{"formula": "Ba2 F6 Zn1", "sg": "#139", "xc": "r2SCAN+rVV10", "V/N [Å³ per atom]": 14.8}
{"formula": "B1 H1 Ni2", "sg": "#140", "xc": "r²SCAN", "V/N [Å³ per atom]": 7.0}
{"formula": "orthorhombic SnSe", "sg": "#62", "xc": "r²SCAN", "V/N [Å³ per atom]": 28.3, "experimental value": "SnSe (Fm-3m): volume 27.27 Å³/atom (diffraction)"}
{"formula": "Bi1 Br6 Ir1", "sg": "#146", "xc": "optB86b-vdW", "V/N [Å³ per atom]": 30.6}
{"formula": "Ca1 O6 Sn2 Zn1", "sg": "#146", "xc": "r²SCAN", "V/N [Å³ per atom]": 12.4}
{"formula": "CsRhS2", "sg": "R-3m", "xc": "r²SCAN", "V/N [Å³ per atom]": 22.4}
{"formula": "Cd3 Hg1 Mg2 Sc2", "sg": "#160", "xc": "PBEsol", "V/N [Å³ per atom]": 20.2}
{"formula": "rhombohedral LaOF", "xc": "r²SCAN", "V/N [Å³ per atom]": 15.9, "experimental value": "volume 15.96 Å³/atom (diffraction)"}
{"formula": "Cl1 Cu2 La2", "sg": "#187", "xc": "r²SCAN", "V/N [Å³ per atom]": 25.1}
{"formula": "Hg1 In4 Ni1", "sg": "#65", "case": "no spin", "xc": "r²SCAN", "V/N [Å³ per atom]": 23.5}
{"formula": "Ba2 O8 Si3", "sg": "#14", "xc": "r²SCAN", "V/N [Å³ per atom]": 15.8, "experimental value": "volume 15.64 Å³/atom (diffraction)"}
{"formula": "Ir3 La1 Si2", "sg": "#191", "xc": "r²SCAN", "V/N [Å³ per atom]": 16.8}
{"formula": "Al12 Mo1", "sg": "#204", "xc": "r²SCAN", "V/N [Å³ per atom]": 16.5}
{"formula": "PdZrCl6", "sg": "C2/m", "xc": "HSE06+D3", "V/N [Å³ per atom]": 25.1}
{"formula": "Ca2 I3 In1 Te2", "sg": "#156", "xc": "r2SCAN+rVV10", "V/N [Å³ per atom]": 38.5}
{"formula": "S2 Sb1 Tl1", "sg": "#15", "xc": "PBE", "V/N [Å³ per atom]": 30.8, "experimental value": "S2 Sb1 Tl1 (P-1): volume 26.66 Å³/atom (diffraction)"}